formula & space group & system & experimental value & method & remark & result \\
\hline
CoSc2SnO6 & P-6m2, hexagonal & - & - & MACE-MPA-0 (machine-learned potential) & - & C44 66.57 GPa \\
Li2MnSiO4 & Fmm2 & - & - & DFT (PBE) & - & magnetic moment per atom 0.00 μ_B/atom \\
HfSnSe4 & P-4m2, tetragonal & - & - & PET-OMat-S (machine-learned potential) & - & volume per atom 25.7 A^3/atom \\
TaVSi4 & P2, monoclinic & - & - & DFT-LDA & - & average DOS within approximately ±0.4 eV of the Fermi level 0.380 states/eV per atom \\
rutile-type SiO2 & - & - & formation enthalpy -874.4 kJ/mol, or -3.0207 eV/atom (stishovite, 298 K) & r2SCAN+D4 & doubtful: it includes the strain energy of another functional's geometry & formation energy per atom -2.97 eV per atom \\
cubic ZnTe & - & +1.6% uniaxial strain parallel to [001] & - & DFT (PBE) & - & strain-induced change in total energy 0.911 meV per atom; uniaxial stress σ (positive in tension) 0.669 GPa \\
NaLaTi2O6 & P4/mmm, tetragonal & +3.38% [110]/[001] shear strain & - & DFT (PBEsol) & doubtful & average electron effective mass 0.60 m_e \\
BiSb5Se3Te6 & - & sheet, +1.5% uniaxial strain along a shortest lattice vector & - & revPBE+D3(BJ) & doubtful & hole eff. mass (directional harmonic avg.) 0.417 m_e \\
Sn2TiNbO6 & P4/mmm, tetragonal & - & - & rSCAN & - & average DOS within approximately ±0.2 eV of the Fermi level 0.274 states/eV per atom \\
GeSb2Te4 & R3m & - & - & DFT-LDA & - & volume per atom 29.8 A^3/atom \\
α-Ga2O3 & - & - & Ga2O3 (C2/m): volume 10.44 Å³/atom (273 K, diffraction) & MACE-MPA-0 (machine-learned potential) & - & volume per atom 10.0 A^3/atom \\
KCo2In9 & P6/mmm, hexagonal & - & - & DFT (PBE) & - & formation energy per atom -0.08 eV per atom \\
BaAu5 & P6/mmm, hexagonal & +3% uniaxial strain parallel to [1-100] & unstrained BaAu5 (P6/mmm): volume 21.23 Å³/atom (diffraction) & PET-OMAD-S (machine-learned potential) & - & volume per atom 21.6 A^3/atom \\
rutile-type ZrO2 & - & -1.5% isotropic strain within the (001) plane & unstrained ZrO2 (P21/c): volume 11.74 Å³/atom (diffraction) & rigid-ion Morse (force field) & - & volume per atom 12.6 A^3/atom \\
cubic SrTiO3 & - & -0.8% uniaxial strain parallel to [111] & unstrained SrTiO3 (Pm-3m): volume 11.85 Å³/atom (diffraction) & PBE+U & - & volume per atom 12.3 A^3/atom \\
Fe2NiSi & F-43m, cubic & under an applied pressure of 10 GPa & - & MS2 & - & calculated energy gap 0.00 eV \\